## PtHfSi in F-43m, No. 216
HSE06 results
theoretical minimum direct energy gap: 2.838 eV

## CuLaS2 in P3m1, No. 156, at 3 GPa
PBEsol+D3(BJ) results
theoretical minimum direct energy gap: 1.764 eV

## AlInPSb in R3m, No. 160
PBEsol0 results
theoretical minimum direct energy gap: 0.814 eV

## HgMgS2 in C2/m, No. 12
B3LYP results
theoretical minimum direct energy gap: 3.519 eV

## PbLaKF6 in P3, No. 143
HSE06 results
theoretical minimum direct energy gap: 6.533 eV

## Al3GaIn2As6 in C222, No. 21
SOGGA11-X results
theoretical minimum direct energy gap: 3.188 eV

## HgSr2O3 in R-3m, No. 166
WC results
theoretical minimum direct energy gap: 2.403 eV

## Hg3K3Rb3Te2Se in Imm2, No. 44, at 2 GPa
PBEsol+D3 results
theoretical minimum direct energy gap: 1.829 eV

## Na2SrSnBr6 in R3
HSE06 results
theoretical minimum direct energy gap: 4.243 eV

## LiMgAs in F-43m
HSE06 results
theoretical minimum direct energy gap: 2.525 eV

## GaB2P2Sb in P3m1, No. 156, at 20 GPa
r2SCANh results
remark: doubtful: the step to a band edge, which was taken from another method's bands, may not hold here
theoretical minimum direct energy gap: 1.479 eV

## beta-InSe in P63/mmc, +1% uniaxial strain along [11-20], other dimensions held
LDA results
remark: doubtful: the gap is so narrow that the bands may be crossed or inverted
theoretical minimum direct energy gap: 0.140 eV
experiment: unstrained InSe (P63/mmc): band gap 1.27 eV (300 K, optical absorption)

## LaTiTaO6 in P-31c, -0.5% biaxial strain in the (0001) plane
HSE06 results
theoretical minimum direct energy gap: 5.300 eV

## Sb3ScSe2S2Te2 in Cm, No. 8
r2SCAN+D3(BJ)+SOC results
theoretical minimum direct energy gap: 0.811 eV

## SO2 (sulfur(IV) oxide) in P212121, No. 19, at 2 GPa
B3LYP results
theoretical minimum direct energy gap: 4.462 eV

## AuCs2H5 in I4mm, No. 107
HISS results
theoretical minimum direct energy gap: 2.592 eV

## SrO (strontia) in P63/mmc, No. 194
HSE06 results
theoretical minimum direct energy gap: 4.005 eV
experiment: SrO (NaCl type, Fm-3m): smallest direct gap 5.79 eV (single crystal, 2 K, direct gap at X point)

## LiRbO in P4/nmm, No. 129
B3PW91 results
theoretical minimum direct energy gap: 2.316 eV

## GaTaO4 (gallium orthotantalate) in Cmmm, No. 65, +3% [010] uniaxial strain
PBEsol results
theoretical minimum direct energy gap: 2.119 eV

## Y2MgO4 in Imma, No. 74
DD-RSH-CAM results
theoretical minimum direct energy gap: 6.685 eV

## Ca4AsSbO in I4mm, No. 107, under biaxial strain of +1.6% in the (100) plane, other dimensions fixed
HSE06 results
theoretical minimum direct energy gap: 2.008 eV
strain energy: 4.754 meV/atom
average in-plane stress (σ_xx + σ_yy)/2 (tensile > 0): 1.876 GPa

## CdSnSeTe in P63mc, No. 186
HSE06 results
theoretical minimum direct energy gap: 0.821 eV

## Ca3PbF8 in Pm-3m
TASK results
theoretical minimum direct energy gap: 7.728 eV

## chalcopyrite FeAgSe2
HSE06 results
theoretical minimum direct energy gap: 1.821 eV
largest local magnetic moment (spin contribution): 3.796 Bohr magnetons